CuCr4FeS8 (F-43m): theory against experiment

Lattice constant a. Calculations give 9.877 Å with GGA-PBE and 9.697 Å with GGA-PBEsol. In the lab it is 9.901 Å (spinel, powder, ordered tetrahedral cations).

Volume. Calculations give 17.41 Å³/atom with MACE-MPA-0 (machine-learned potential), 17.21 Å³/atom with GGA-PBE, 16.28 Å³/atom with GGA-PBEsol, 16.75 Å³/atom with SevenNet-l3i5 (machine-learned potential) and 17.36 Å³/atom with r²SCAN. Measurements give 17.36 Å³/atom (diffraction).